[r2SCAN meta-GGA] Mg3ZnSe4 (space group Amm2, No. 38), biaxially strained by +1% in the (010) plane: volume = 26.8 Å³/atom
[HSE06 hybrid DFT] MoP2 (space group C2/m, No. 12), at 6 GPa: volume = 13.9 Å³/atom
[optB88-vdW] CaCdAsH (space group P63mc), +0.5% uniaxial strain along [11-20]: volume = 20.7 Å³/atom
[GGA-PBEsol] Mn2CoZn (space group P4mm, No. 99), biaxially strained by -0.75% in the (100) plane (remark: doubtful): volume = 11.3 Å³/atom
[r2SCAN-L] MgCdZnO3 (space group P-3m1), -2% uniaxial strain along [0001]: volume = 10.7 Å³/atom
[mBEEF] MgTiF6 (space group C2/m, No. 12) (remark: doubtful): volume = 14.2 Å³/atom
[AM05] CsRbV2N4 (space group F-43m, No. 216): volume = 17.8 Å³/atom
[optPBE-vdW] Li2AgAl (space group F-43m, No. 216): volume = 15.8 Å³/atom; vs experiment: volume = 16.00 Å³/atom (diffraction)
[HISS] ScSbCr2O6 (space group R3, No. 146) (remark: not the ground state): volume = 11.0 Å³/atom
[MS-PBEl] VTa4TiC6 (space group P-3m1, No. 164): volume = 10.6 Å³/atom
[PET-OMat-S+D3(BJ) (machine-learned potential)] SiS2 (space group Pna21, No. 33): volume = 21.1 Å³/atom; vs experiment: SiS2 (I-42d): volume = 21.34 Å³/atom (diffraction)
[HSE06 hybrid DFT] Ni3Pb (space group Pm-3m, No. 221): volume = 13.3 Å³/atom
[PET-MAD-S 1.6 (machine-learned potential)] Sc3In2Ga (space group P4/mmm, No. 123): volume = 21.0 Å³/atom
[GGA-PBEsol] CuHg2GaS4 (space group I-4): volume = 21.6 Å³/atom
[vdW-DF3-opt1] Pt3InSb (space group P-6m2, No. 187): volume = 19.2 Å³/atom
[HSE06 hybrid DFT] NbVSe5 (space group Pnma, No. 62): volume = 32.6 Å³/atom
[PET-OMAD-S+D3(BJ) (machine-learned potential)] C2HgN2S2 (space group C2/m, No. 12), at 1.5 GPa: volume = 16.8 Å³/atom; vs experiment: C2HgN2S2 (C2/m) at ambient pressure: volume = 20.12 Å³/atom (diffraction)
[MACE-MPA-0 (machine-learned potential)] Ca4Nb2Se9 (space group P63/m, No. 176): volume = 28.6 Å³/atom
[MACE-MPA-0 (machine-learned potential)] MnF3 (space group Pm-3m, No. 221): volume = 15.2 Å³/atom; vs experiment: MnF3 (C2/c): volume = 12.55 Å³/atom (diffraction)
[HSE06 hybrid DFT] SrPdP (space group I41md), -0.5% uniaxial strain along [100]: volume = 21.6 Å³/atom
[PET-OMat-S (machine-learned potential)] Ta3Cu2Al3 (space group P3m1, No. 156): volume = 16.8 Å³/atom
[HSE06 hybrid DFT] MoN (space group P63/mmc, No. 194), at 4.5 GPa: volume = 9.7 Å³/atom; vs experiment: MoN (P63mc) at ambient pressure: volume = 10.01 Å³/atom (diffraction)
[r2SCAN meta-GGA] Y2PtAl (space group Amm2, No. 38): volume = 23.4 Å³/atom
[r2SCAN+D3(BJ)-ATM+SOC] AuAg (space group R-3m): volume = 17.1 Å³/atom
[TM] Zr2ZnAl (space group I4/mmm, No. 139): volume = 18.5 Å³/atom
[PET-MAD-S 1.6 (machine-learned potential)] Zr6Ag3AlIn2 (space group Cmmm, No. 65): volume = 20.3 Å³/atom
[SevenNet-0 (machine-learned potential)] Mg3ZnO4 (space group Pmmm, No. 47): volume = 9.8 Å³/atom
[r2SCAN meta-GGA] Ti3Ga (space group Pm-3n): volume = 16.2 Å³/atom; vs experiment: Ti3Ga (P63/mmc): volume = 16.54 Å³/atom (diffraction)
[r2SCAN meta-GGA] NaAlS2 (space group R-3m, No. 166): volume = 17.8 Å³/atom
[MACE-MPA-0 (machine-learned potential)] CrB-type ZrSi: volume = 17.6 Å³/atom; vs experiment: volume = 17.49 Å³/atom (diffraction)
[SevenNet-l3i5 (machine-learned potential)] InGa2N3 (space group P3m1): volume = 13.2 Å³/atom
[SevenNet-0 (machine-learned potential)] Mg2CdAu3Zn2 (space group Immm, No. 71): volume = 17.8 Å³/atom